Calculated properties

MgGeN2 [I-42d, No. 122]
functional: derived from r²SCAN and from the RPA on formation and cohesion (on r²SCAN's orbitals)
RPA correction to the DFT formation energy: 0.018 eV per atom

V5Ge [Cmmm, No. 65]
functional: r²SCAN+rVV10
density ρ: 6.83 g/cm3
energy above the convex hull of competing phases: 48 meV per atom
cohesion energy: 5.02 eV per atom
N(EF): 0.79 per eV per atom

ZB InAs
functional: r²SCAN+rVV10
E_f: -0.4 eV per atom
measured: formation enthalpy = -57.8 kJ/mol, or -0.3 eV/atom

MoMnAs2 [Pmn21], (001) surface
functional: DFT (r2SCAN)
surface formation energy: 1.2 J/m^2

TlY4S3 [P63/mmc], (10-13) surface
functional: DFT (r2SCAN)
surface formation energy: 0.9 J/m^2

NiPd4 [I4/mmm, No. 139]
functional: DFT (r2SCAN)
volumetric swelling on nitrogen uptake: 8.7 %
avg. E_bind per interstitial N atom: -0.70 eV
incorporated N content x (atoms/f.u.): 1
energy above competing phases after full N insertion: 120 meV per atom
absolute value of the volume change per inserted nitrogen atom: 6.16 Å³

Ba2CaTeO6 [Fm-3m]
functional: AFQMC on the volume (with the RPA's size correction)
AFQMC bulk modulus: 118.4 GPa
V_AFQMC: 14.72 Å^3/atom
ΔV/V (AFQMC − DFT): -1.0 %

zinc-blende CdTe [F-43m, No. 216]
functional: the RPA on the volume (on r²SCAN's orbitals)
V0 (RPA): 34.39 Å^3/atom
measured: volume = 34.01 Å³/atom (diffraction)

ZnAsP [I212121, No. 24]
functional: DFT (r2SCAN)
volume: 20 Å^3/atom

ZnVAs2S6 [C2, No. 5]
functional: hybrid DFT (HSE06)
calculated direct gap Eg^dir: 1.98 eV

Ba2AgO2Cl [R-3m, No. 166]
functional: r²SCAN+rVV10
total magnetic moment per atom: 0.0 Bohr magnetons per atom

Cu3PS4 [I-42m, No. 121]
functional: hybrid DFT (HSE06)
total magnetic moment per atom: 0.0 Bohr magnetons per atom

Ni2MnGa [I4/mmm, No. 139], (100) slab
functional: DFT (r2SCAN)
surface formation energy: 1.9 J/m^2

Ca2GaPS5 [Pnma], no spin
functional: r²SCAN+rVV10
bulk modulus: 37 GPa

Mg4NiPd3 [R-3m, No. 166], without spin polarization
functional: DFT (r2SCAN)
volume: 15 Å^3/atom

Cr3Si-type V3Ni
functional: r²SCAN+rVV10
shear modulus of elasticity: 107 GPa
tensile modulus: 275 GPa